DFT-PBEsol gives orthorhombic GeSc₂SeTe₃ [No. 44] a lattice parameter a of 5.710 Å, a cell length b of 5.802 Å, a c of 11.22 Å, a ρ of 5.576 g/cm^3, a mean distance to the closest neighbouring atom of 2.755 Å and a shortest Ge–X distance (X in the first shell) of 2.590 Å. DFT-r2SCAN predicts that orthorhombic ordered Na₀.₅Li₀.₅MgF₃ [No. 38] ((100)-plane biaxial strain: -2%) has a lattice parameter a of 7.320 Å, a cell length b of 2.879 Å, a c of 9.409 Å, a ρ of 3.224 g/cm^3, a mean distance to the closest neighbouring atom of 1.988 Å and a shortest Li–X distance (X in the first shell) of 1.969 Å. DFT-PBEsol gives rhombohedral TeSO₆ [No. 148] (P = 1.5 GPa) a lattice parameter a of 4.634 Å, a c of 12.24 Å, a ρ of 5.596 g/cm^3, a mean distance to the closest neighbouring atom of 1.700 Å, a shortest S–X distance (X in the first shell) of 1.663 Å and a maximum first-shell S–neighbour separation r_max of 1.663 Å. DFT (LDA) predicts that 21R-SiC [R3m] (+0.5% biaxial strain in the (11-20) plane) has a lattice parameter a of 3.077 Å, a c of 52.93 Å, a ρ of 3.232 g/cm^3, a mean distance to the closest neighbouring atom of 1.881 Å, a shortest Si–X distance (X in the first shell) of 1.880 Å and a maximum first-shell Si–neighbour separation r_max of 1.894 Å. Measurements on unstrained SiC (21R, R3m) find a = 3.079, c = 52.89 Å. Measurements on unstrained SiC (phase not stated) find a density of 3.2 g/cm³ (fiber). DFT-r2SCAN predicts that orthorhombic ordered Nb₀.₅Ta₀.₅TiSi₂ [No. 25] has a lattice parameter a of 3.553 Å, a cell length b of 7.527 Å, a c of 4.525 Å, a ρ of 6.612 g/cm^3 and a mean distance to the closest neighbouring atom of 2.594 Å. DFT-PBEsol gives trigonal GaAlNP [No. 156] (+2.4% [112̄0] uniaxial strain) a lattice parameter a of 3.496 Å, a c of 5.796 Å, a ρ of 3.773 g/cm^3, a mean distance to the closest neighbouring atom of 2.030 Å, a shortest Ga–X distance (X in the first shell) of 2.076 Å and a maximum first-shell Ga–neighbour separation r_max of 2.339 Å. DFT-PBEsol predicts that Sn2SSe [Pmm2] has a lattice parameter a of 4.131 Å, a cell length b of 5.859 Å, a c of 4.169 Å, a ρ of 5.735 g/cm^3 and a mean distance to the closest neighbouring atom of 2.850 Å. PBE+D3(BJ) gives trigonal NbWS₃Te [No. 156] a lattice parameter a of 3.228 Å, a c of 12.76 Å, a ρ of 7.219 g/cm^3, a mean distance to the closest neighbouring atom of 2.500 Å, a shortest Te–X distance (X in the first shell) of 2.877 Å and a maximum first-shell Te–neighbour separation r_max of 2.877 Å. DFT-PBE gives tetragonal Sr₂RuNbO₆ [No. 87] ((001)-plane biaxial strain: -1%) a lattice parameter a of 5.590 Å, a c of 8.102 Å, a ρ of 6.104 g/cm^3, a mean distance to the closest neighbouring atom of 2.121 Å, a shortest Ru–X distance (X in the first shell) of 2.012 Å and a maximum first-shell Ru–neighbour separation r_max of 2.044 Å. DFT-PBEsol predicts that monoclinic ordered Hf₁.₅Zr₁.₅O [No. 5] ((001)-plane biaxial strain: -1%) has a lattice parameter a of 9.508 Å, a cell length b of 5.492 Å, a c of 5.158 Å, a ρ of 10.37 g/cm^3, a mean distance to the closest neighbouring atom of 2.221 Å and a shortest O–X distance (X in the first shell) of 2.207 Å. DFT-r2SCAN gives rhombohedral ScAlIn₂O₆ [No. 146] a lattice parameter a of 5.280 Å, a c of 14.01 Å, a ρ of 5.853 g/cm^3, a mean distance to the closest neighbouring atom of 1.985 Å, a shortest Sc–X distance (X in the first shell) of 2.050 Å and a maximum first-shell Sc–neighbour separation r_max of 2.209 Å. DFT-PBEsol predicts that monoclinic NbVO₅ [No. 8] ((001)-plane biaxial strain: -0.8%) has a lattice parameter a of 12.20 Å, a cell length b of 3.671 Å, a c of 4.012 Å, a ρ of 4.137 g/cm^3, a mean distance to the closest neighbouring atom of 1.763 Å and a shortest Nb–X distance (X in the first shell) of 1.777 Å. DFT-PBEsol gives ZrTaC2 [R-3m] (+2.4% uniaxial strain along [0001]) a lattice parameter a of 3.190 Å, a c of 16.18 Å, a ρ of 10.35 g/cm^3, a mean distance to the closest neighbouring atom of 2.261 Å, a shortest Zr–X distance (X in the first shell) of 2.328 Å and a maximum first-shell Zr–neighbour separation r_max of 2.328 Å. DFT-PBEsol gives tetragonal Mn₃GaN [No. 123] ((001)-plane biaxial strain: +3%) (remark: not the ground state) a lattice parameter a of 3.858 Å and a maximum first-shell Ga–neighbour separation r_max of 2.728 Å. DFT-PBE predicts that tetragonal SrTi₂ZrO₆ [No. 123] (P = 4 GPa) has a lattice parameter a of 3.879 Å, a c of 7.679 Å, a ρ of 5.326 g/cm^3, a mean distance to the closest neighbouring atom of 2.070 Å, a shortest Sr–X distance (X in the first shell) of 2.743 Å and a maximum first-shell Sr–neighbour separation r_max of 2.871 Å. DFT-PBE predicts that tetragonal Cs₂NaAuCl₆ [No. 139] (P = 3 GPa) has a lattice parameter a of 7.062 Å, a c of 11.15 Å, a ρ of 4.173 g/cm^3, a mean distance to the closest neighbouring atom of 2.626 Å, a shortest Cs–X distance (X in the first shell) of 3.539 Å and a maximum first-shell Cs–neighbour separation r_max of 3.746 Å. DFT-PBE gives monoclinic H₂CoSeO₅ [No. 15] ((001)-plane biaxial strain: -2%) a lattice parameter a of 6.945 Å, a cell length b of 8.003 Å, a c of 7.756 Å, a ρ of 3.745 g/cm^3, a mean distance to the closest neighbouring atom of 1.495 Å and a shortest H–X distance (X in the first shell) of 1.003 Å. DFT-PBEsol predicts that orthorhombic MgCd₂Te₃ [No. 71] has a lattice parameter a of 4.215 Å, a cell length b of 5.976 Å, a c of 12.73 Å, a ρ of 6.542 g/cm^3 and a mean distance to the closest neighbouring atom of 2.975 Å. DFT-PBE gives orthorhombic Nb₃Ru₆Co₂Ni [No. 25] (P = 8 GPa) a lattice parameter a of 3.786 Å, a cell length b of 3.807 Å, a c of 11.23 Å, a ρ of 10.89 g/cm^3, a mean distance to the closest neighbouring atom of 2.640 Å and a shortest Ru–X distance (X in the first shell) of 2.603 Å. PBE+U predicts that Sr2CaV2O7 [I4/mmm] has a lattice parameter a of 3.945 Å and a c of 19.79 Å. DFT-PBEsol predicts that LiAgCo2O4 [C2/m] has a lattice parameter a of 10.73 Å, a cell length b of 2.855 Å, a c of 4.970 Å, a ρ of 6.592 g/cm^3, a mean distance to the closest neighbouring atom of 1.995 Å and a conventional unit cell angle β of 100.9 deg. DFT-r2SCAN gives tetragonal Ti₂Ru₃RhAl₂ [No. 123] a lattice parameter a of 3.046 Å, a c of 12.03 Å, a ρ of 8.267 g/cm^3, a mean distance to the closest neighbouring atom of 2.586 Å, a shortest Al–X distance (X in the first shell) of 2.573 Å and a maximum first-shell Al–neighbour separation r_max of 3.046 Å. DFT-PBEsol predicts that orthorhombic TaTiSi₂ [No. 65] ((001)-plane biaxial strain: -1%) has a lattice parameter a of 3.503 Å, a cell length b of 4.448 Å, a c of 7.572 Å, a ρ of 8.022 g/cm^3, a mean distance to the closest neighbouring atom of 2.561 Å and a shortest Ti–X distance (X in the first shell) of 2.542 Å. PBE+U predicts that triclinic Li₃LuV₄O₁₂ [No. 1] has a lattice parameter a of 6.330 Å, a cell length b of 6.359 Å and a c of 6.402 Å. rev-vdW-DF2 gives Mo2Se3Te [P3m1] (+0.8% biaxial strain in the (0001) plane) a lattice parameter a of 3.387 Å, a c of 13.22 Å, a ρ of 7.035 g/cm^3, a mean distance to the closest neighbouring atom of 2.581 Å, a shortest Mo–X distance (X in the first shell) of 2.547 Å and a maximum first-shell Mo–neighbour separation r_max of 2.717 Å. DFT-PBEsol gives tetragonal Bi₂O₂Se [No. 139] a lattice parameter a of 3.874 Å, a c of 12.15 Å, a ρ of 9.633 g/cm^3, a mean distance to the closest neighbouring atom of 2.504 Å, a shortest Bi–X distance (X in the first shell) of 2.315 Å and a maximum first-shell Bi–neighbour separation r_max of 2.315 Å. Measurements on it find a = 3.88, c = 12.16 Å (tetragonal layered). DFT-PBE gives tetragonal BaCaTiNbO₆ [No. 99] (P = 5 GPa) a lattice parameter a of 3.986 Å, a c of 7.964 Å, a ρ of 5.436 g/cm^3, a mean distance to the closest neighbouring atom of 2.118 Å, a shortest Ba–X distance (X in the first shell) of 2.819 Å and a maximum first-shell Ba–neighbour separation r_max of 2.899 Å. DFT-r2SCAN predicts that monoclinic Ni₇AuIn₄ [No. 10] has a lattice parameter a of 5.287 Å, a cell length b of 4.240 Å, a c of 7.515 Å, a ρ of 10.52 g/cm^3, a mean distance to the closest neighbouring atom of 2.572 Å and a conventional unit cell angle β of 91.68 deg. DFT-PBE predicts that orthorhombic ordered W₀.₅Mo₀.₅O₃ [No. 51] has a lattice parameter a of 7.539 Å, a cell length b of 7.538 Å, a c of 4.067 Å, a ρ of 5.399 g/cm^3, a mean distance to the closest neighbouring atom of 1.822 Å and a shortest O–X distance (X in the first shell) of 1.715 Å. PBE+D3(BJ) gives trigonal TiSnS₂Se₂ [No. 156] a lattice parameter a of 3.606 Å, a c of 11.67 Å, a ρ of 4.912 g/cm^3 and a mean distance to the closest neighbouring atom of 2.547 Å. DFT-PBE predicts that LaLuF6 [P2/m] (+2.4% uniaxial strain along [010]) has a lattice parameter a of 4.481 Å, a cell length b of 4.147 Å, a c of 6.950 Å, a ρ of 5.503 g/cm^3, a mean distance to the closest neighbouring atom of 2.266 Å and a shortest La–X distance (X in the first shell) of 2.241 Å. DFT (LDA) predicts that tetragonal Ba₂SrTi₃O₉ [No. 99] ((001)-plane biaxial strain: -0.8%) has a lattice parameter a of 3.880 Å, a c of 11.88 Å, a ρ of 6.034 g/cm^3, a mean distance to the closest neighbouring atom of 2.070 Å, a shortest O–X distance (X in the first shell) of 1.842 Å and a maximum first-shell O–neighbour separation r_max of 2.122 Å.